Computed values

At the PBEsol level, Ag6 Al1 (No. 148) shows a volume per atom of 16.4 A^3/atom.
According to PBEsol, Ba2 Bi2 Sn1 (No. 71) has a volume per atom of 36.7 A^3/atom.
According to PBEsol, In2 Rh3 Ti1 (No. 65) has a volume per atom of 15.7 A^3/atom.
According to PET-MAD-S 1.6 (machine-learned potential), Ag4 As3 Ba2 Sn1 (No. 115) has a volume per atom of 24.3 A^3/atom.
At the PBEsol level, As8 Ca4 Cu1 Mn5 Ni2 (No. 42) shows a volume per atom of 17.2 A^3/atom.
At the PBEsol level, Lu1 O4 Ta1 (No. 12) shows a volume per atom of 14.6 A^3/atom. When Lu1 O4 Ta1 (P2/c) is measured, the volume is 11.92 Å³/atom (diffraction).
At the vdW-DF-C09 level, Mg4Sc6HfZr (I4/mmm) shows a volume per atom of 22.8 A^3/atom.
At the r2SCAN level, Co1 Ge4 Ni2 Pt1 (No. 6) shows a volume per atom of 13.9 A^3/atom.